K3Na4Hg4 [Immm] by r²SCAN → average volume per atom 35 Å³ per atom
C11H11N3O [P-1] by r2SCAN+rVV10 → splitting of the top two valence bands 0.01 eV
Ca3Hf2ZrN6 [C2/m] by r²SCAN → elastic stiffness C11 392 GPa, elastic stiffness C12 88.6 GPa, elastic stiffness C13 72.7 GPa, elastic stiffness C22 392 GPa, elastic stiffness C23 72.9 GPa, elastic stiffness C33 363 GPa
CrAuSn4 [P4/mcc] by r²SCAN → worst-axis ρ0λ 26.9 ×10⁻¹⁶ Ω m²
HoCuSi [P63/mmc] by r²SCAN (remark: metallic, and in good metals electrons carry most of the heat) → ratio of bulk to shear moduli (K/G) 1.63, speed of sound (longitudinal) 4.92 km s⁻¹, transverse acoustic velocity 2.86 km s⁻¹, Debye-averaged speed of sound 3.17 km s⁻¹, Debye characteristic temperature 359 K, minimum lattice thermal conductivity 0.86 W/m-K
Mn2Si2O7 [Cmcm] by r2SCAN+U → computed minimum direct band gap 1.69 eV
ordered In0.25Ga0.625Al0.125 [P-1] by r²SCAN → In 5s PDOS per atom integrated over occupied states 1.2, normalized first moment of the occupied In 5s projected density of states about EF -4.77 eV, In 5p PDOS per atom integrated over occupied states 1.6, normalized first moment of the occupied In 5p projected density of states about EF -3.90 eV, Ga 4s PDOS per atom integrated over occupied states 1.2, normalized first moment of the occupied Ga 4s projected density of states about EF -5.75 eV
Y3Mg3PtCuZn [P-6] by r²SCAN → interband ε2 at 0.5 eV 83, interband ε2 at 0.75 eV 50, interband ε2 at 1 eV 29, interband ε2 at 1.25 eV 24, interband ε2 at 1.5 eV 25, interband ε2 at 2 eV 16
CoNi2Pt [I-4m2] by r²SCAN → Co 3d PDOS per atom integrated over occupied states 7.7, normalized first moment of the occupied Co 3d projected density of states about EF -2.69 eV, Ni 3d PDOS per atom integrated over occupied states 8.8, normalized first moment of the occupied Ni 3d projected density of states about EF -2.19 eV, Pt 5d PDOS per atom integrated over occupied states 9.0, normalized first moment of the occupied Pt 5d projected density of states about EF -4.10 eV
Na [P63/mmc] by r²SCAN → average Bader volume of Na 26.7 Å^3
SrCd3O4 [Cmmm] by r²SCAN → mean net atomic charge of Sr from Bader analysis 1.54 e, mean net atomic charge of Cd from Bader analysis 1.22 e, mean net atomic charge of O from Bader analysis -1.30 e
CuFe(PO4)2 [P21/m] by r2SCAN+U → Cu 3d PDOS per atom integrated over occupied states 9.1, band center ε_3d − E_VBM of occupied Cu states -3.96 eV, Fe 3d PDOS per atom integrated over occupied states 5.6, band center ε_3d − E_VBM of occupied Fe states -5.79 eV, P 3p PDOS per atom integrated over occupied states 1.0, band center ε_3p − E_VBM of occupied P states -5.20 eV
Rb2MoF6 [P-3m1] by r2SCAN+U → distance to the convex hull 0.0 meV per atom, ρ_calc 4.23 g/cm3
Ba3ZnRu2O9 [P63/mmc] by r²SCAN (remark: With all its spins parallel, the crystal lies 259 meV per spin above this order in r2SCAN, which is far more than in the model. So its spins don't follow the model, and none of these values can be relied on) → average ruthenium spin moment with its induced spin polarisation included 2.77 μ_B
Y3Bi2Sb [P-3m1] by r2SCAN+rVV10 → real part of the relative permittivity at 633 nm 10, imaginary relative permittivity (2nk) at 633 nm 13
Mg2Sn2Bi [P21/m] by r2SCAN+rVV10 → computed band gap 0.0 eV
LaNi4Ga [Cmmm] by r²SCAN → EFG tensor eigenvalue Vzz for La 6.36 ×10²¹ V/m², EFG asymmetry parameter η at the La site 0.71, absolute value of the nuclear quadrupole coupling constant of lanthanum 31.7 MHz, highest pure quadrupole resonance frequency of lanthanum 6.42 MHz, EFG tensor eigenvalue Vzz for Ga 5.90 ×10²¹ V/m², EFG asymmetry parameter η at the Ga site 0.90
La3CuAg3 [Imm2] by r²SCAN → computed band gap 0.0 eV
Hf3Pt4Sb4 [I-42m] by r²SCAN → Sb 5p PDOS per atom integrated over occupied states 3.6, band center ε_5p − E_VBM of occupied Sb states -3.30 eV
(H3O)2SnF6·2H2O [P21/c] by r2SCAN+rVV10 → computed minimum direct band gap 5.76 eV, bandgap calculated with spin–orbit coupling (SOC) 5.77 eV
Cs2Na2CeO4 [C2/m] by HSE → computed band gap 4.1 eV
Li3Sc2USe6 [C2/m] by r²SCAN → electron effective mass along the b axis 0.45 m0, electron effective mass me* at 8° from a 0.51 m0, me* at 8° from the ab-plane normal 0.77 m0
Ti3NbO8 [Cmc21] by r2SCAN+U shifted to the HSE06 gap → n(0) 2.74, high-frequency relative permittivity 7.49, index of refraction at 589 nm 1.81, double refraction at long wavelengths 0.531, 589 nm birefringence 0.433, direct absorption edge (α = 1 μm⁻¹) 1.11 eV
Sc2NiAg [P4/mmm] by r²SCAN → CIE L* 69, CIELAB red-green coordinate a* -4, CIELAB b* (+ yellow, − blue) 2, C*ab 4
Ba6AsSe2I3 [C2/m] by r2SCAN+rVV10 → average Bader volume of Ba 30.3 Å^3, average Bader volume of As 46.7 Å^3, average Bader volume of Se 43.1 Å^3, average Bader volume of I 52.2 Å^3
LaZn2 [P6/mmm] by r²SCAN → average volume per atom 23 Å³ per atom [measured: LaZn2 (Imma): volume 23.00 Å³/atom (diffraction)]
C4H12CuN10O2 [P21/c] by r2SCAN+rVV10 → B0 21 GPa
C14H14CoN2O8 [P-1] by r2SCAN+rVV10 → absolute value of the nuclear quadrupole coupling constant of cobalt 132 MHz, highest pure quadrupole resonance frequency of cobalt 27.0 MHz
Sr2Au6ZnGe [C2/m] by r²SCAN → average interband contribution to Im(ε) in the 800–2500 nm range 43
C4H5GdN2O7S [P21/c] by r2SCAN+rVV10 → Weiss temperature θW 0.49 K
Ni5AuAl6 [Cmmm] by r²SCAN → worst-axis ρ0λ 9.05 ×10⁻¹⁶ Ω m²
Y2Ir4ZnGa3 [P-4m2] by r²SCAN → real part of the relative permittivity at 633 nm 0.17, imaginary relative permittivity (2nk) at 633 nm 25